{"compound": "LuAg(SO4)2", "space_group": "P21/m", "method": "r2SCAN", "volume per atom [Å³/atom]": 13}
{"compound": "CsNiCl₃ (cesium nickel chloride)", "space_group": "P6₃/mmc", "experiment": "refractive index 1.812 (at 589 nm, along c, grain immersion in white light)", "method": "r2SCAN+U+rVV10 shifted to the HSE06 gap", "n(0)": 1.78, "optical permittivity ε_opt": 3.16, "RI at 589 nm": 1.81, "long-wavelength birefringence": 0.029, "optical anisotropy Δn (589 nm)": 0.032, "Abbe number (νd)": 38}
{"compound": "Ba₂Pd₆ZnB", "space_group": "R-3m", "method": "r2SCAN", "calculated band gap [eV]": 0.0}
{"compound": "Rb₃AgSi₄", "space_group": "Pmmn", "method": "r2SCAN with spin–orbit coupling", "r2SCAN+SOC band gap [eV]": 1.44}
{"compound": "AuNb₂S₄", "space_group": "P3m1", "method": "r2SCAN+rVV10", "unscreened free-carrier plasma energy ħω_p [eV]": 2.42, "minimum Drude plasma frequency over polarization directions [eV]": 0.46, "lowest plasmon frequency [eV]": 0.81, "optical transparency window width ΔE above the plasmon [eV]": 0.37, "αs (opaque sample) [%]": 64, "VLT (10 nm film) [%]": 42}
{"compound": "Fe₃NiB₂", "space_group": "Fmm2", "method": "r2SCAN", "lightness in the CIE L*a*b* color space": 78, "color coordinate a*": 0.00, "CIELAB b*": 0.00, "CIE 1976 a,b chroma": 0.00}
{"compound": "LiBaLaSe₃", "space_group": "Cmcm", "method": "r2SCAN+rVV10 shifted to the HSE06 gap", "calculated E_onset − Eg [eV]": 0.49, "direct optical absorption onset E_onset at 10 μm⁻¹ [eV]": 3.77, "optical absorption coefficient for vertical transitions at a wavelength of 589 nm [per μm]": 0.00, "limiting efficiency of a 0.5-micrometre-thick solar cell based on the direct absorption spectrum [%]": 5.1}
{"compound": "Ag₆GaSn", "space_group": "P4/mmm", "method": "r2SCAN", "position of the reflectivity dip [nm]": 470, "reflectance R(λ_dip) [%]": 53}
{"compound": "AgPS2", "space_group": "C2/c", "method": "r2SCAN", "C11 [GPa]": 54.5, "C12 [GPa]": 23.6, "C13 [GPa]": 25.3, "C22 [GPa]": 33.3, "C23 [GPa]": 12.3, "C33 [GPa]": 27.7}
{"compound": "IrCu₂", "space_group": "P-3m1", "method": "r2SCAN", "closest Cu–Cu contact distance [Å]": 2.50, "nearest-neighbour bond length d(Ir–Cu) [Å]": 2.64}
{"compound": "Y₂Pd₄ZnSn₃", "space_group": "P-4m2", "method": "r2SCAN", "volume-specific absorption cross-section σ_abs/V of a small sphere in H₂O (400–700 nm) [μm²/μm³]": 26, "volume-specific absorption cross-section σ_abs/V of a small sphere in H₂O (700–1350 nm) [μm²/μm³]": 6.3}
{"compound": "AcAl₃(BO₃)₄", "space_group": "R32", "method": "r2SCAN", "average Bader charge of Al [e]": 2.61, "average Bader charge of Ac [e]": 2.34, "average Bader charge of B [e]": 2.42, "average Bader charge of O [e]": -1.66}
{"compound": "BaSrSi₄", "space_group": "Pnma", "method": "r2SCAN", "ΔE_hull [meV per atom]": 50, "energy of cohesion [eV/atom]": 4.14, "D_calc [g/cc]": 3.31}
{"compound": "ScHfPd₄Si₂", "space_group": "Amm2", "method": "r2SCAN", "Vzz(Sc) [×10²¹ V/m²]": -1.27, "scandium electric field gradient (EFG) asymmetry parameter": 0.19, "absolute value of eQV_zz/h at the scandium nucleus [MHz]": 6.76, "maximum scandium nuclear quadrupole resonance (NQR) frequency [MHz]": 1.44, "Vzz(Hf) [×10²¹ V/m²]": -7.45, "hafnium electric field gradient (EFG) asymmetry parameter": 0.59}
{"compound": "BaPd₂Si", "space_group": "Pnma", "method": "r2SCAN", "Ba-5d N(EF) per eV per Ba atom": 0.28, "Pd-4d N(EF) per eV per Pd atom": 0.13, "Si-3p N(EF) per eV per Si atom": 0.42}
{"compound": "TiTa₂Nb₂", "space_group": "C2/m", "method": "r2SCAN", "remark": "metallic, and in good metals electrons carry most of the heat", "B/G": 4.27, "speed of longitudinal sound waves [km/s]": 4.49, "shear wave velocity [km/s]": 1.90, "average elastic wave velocity vm [km/s]": 2.15, "Debye temperature (ΘD) [K]": 245, "minimum phonon thermal conductivity [W/mK]": 0.68}
{"compound": "BaRhGa", "space_group": "P4/nmm", "method": "r2SCAN+rVV10", "average Bader volume per Ba atom [Å3]": 32.6, "average Bader volume per Rh atom [Å3]": 20.9, "average Bader volume per Ga atom [Å3]": 25.5}
{"compound": "Pt₂HfGa", "space_group": "Fm-3m", "method": "r2SCAN", "plasma energy [eV]": 6.22, "vF,rms [×10⁵ m/s]": 7.20, "electrical resistivity times electron MFP [×10⁻¹⁶ Ω m²]": 9.37}
{"compound": "Y₃PdPt₂InSn₂", "space_group": "Amm2", "method": "r2SCAN", "ρλ along the worst axis [×10⁻¹⁶ Ω m²]": 41.1}
{"compound": "Ba2In2SnBi4", "space_group": "C2/m", "method": "r2SCAN+rVV10", "C44 [GPa]": 12.7, "C55 [GPa]": 18.0, "C66 [GPa]": 17.0, "C15 [GPa]": 4.2, "C25 [GPa]": -8.7, "C35 [GPa]": -2.0}
{"compound": "Ca₂FePtO₆", "space_group": "C2/m", "method": "r2SCAN+U", "calculated band gap [eV]": 0.0}
{"compound": "Fe3RuIr12", "space_group": "P4/mmm", "method": "r2SCAN", "Fe-3d N(EF) per eV per Fe atom": 0.61, "Ru-4d N(EF) per eV per Ru atom": 0.99, "Ir-5d N(EF) per eV per Ir atom": 0.73}
{"compound": "PdSnAs", "space_group": "F-43m", "method": "r2SCAN", "lightness in the CIE L*a*b* color space": 80, "color coordinate a*": 4, "CIELAB b*": -1, "CIE 1976 a,b chroma": 4}
{"compound": "Fe₃Ni₃Ga₂", "space_group": "Pmmm", "method": "r2SCAN", "average Bader charge of Fe [e]": 0.25, "average Bader charge of Ni [e]": -0.36, "average Bader charge of Ga [e]": 0.17}
{"compound": "Rb₃Cu₂Br₇", "space_group": "Ccce", "method": "r2SCAN+U+rVV10", "total magnetic moment per atom [μB/atom]": 0.0}
{"compound": "Ba2Au2Al6Ge3", "space_group": "I4mm", "method": "r2SCAN", "modulus of rigidity [GPa]": 28.8, "Young's modulus of elasticity [GPa]": 74.6, "ν": 0.29, "D_calc [g/cc]": 6.08, "bulk modulus B [GPa]": 58.6, "universal anisotropy index A^U": 0.48}
{"compound": "infinite-layer barium cuprate", "method": "r2SCAN", "B/G": 1.78, "speed of longitudinal sound waves [km/s]": 5.53, "shear wave velocity [km/s]": 3.13, "average elastic wave velocity vm [km/s]": 3.49, "Debye temperature (ΘD) [K]": 420, "minimum phonon thermal conductivity [W/mK]": 1.1}
{"compound": "KCo₂CrCl₈", "space_group": "R-3", "method": "r2SCAN+U+rVV10", "total magnetic moment per atom [μB/atom]": 0.2}
{"compound": "Ac₂Ga₂S", "space_group": "R-3m", "method": "r2SCAN+rVV10", "Vzz(S) [×10²¹ V/m²]": -1.00, "sulfur electric field gradient (EFG) asymmetry parameter": 0.00, "absolute value of eQV_zz/h at the sulfur nucleus [MHz]": 1.68, "maximum sulfur nuclear quadrupole resonance (NQR) frequency [MHz]": 0.841}
{"compound": "Sr₂HfZrP₄", "space_group": "P2/m", "method": "HSE06", "calculated electronic band gap Eg with SOC included [eV]": 0.00}
{"compound": "Y₂Sc₄Se₉", "space_group": "P-3c1", "method": "r2SCAN with spin–orbit coupling", "spin-splitting energy ΔE (VB) [meV]": 0.00, "spin-splitting parameter α of the valence band [eV Å]": 0.00, "CB spin splitting [meV]": 0.00, "spin-splitting coefficient α for conduction electrons [eV Å]": 0.00}
{"compound": "GaSbCl₆", "space_group": "P2₁/c", "method": "r2SCAN+rVV10", "average Bader charge of Ga [e]": 1.65, "average Bader charge of Sb [e]": 1.68, "average Bader charge of Cl [e]": -0.55}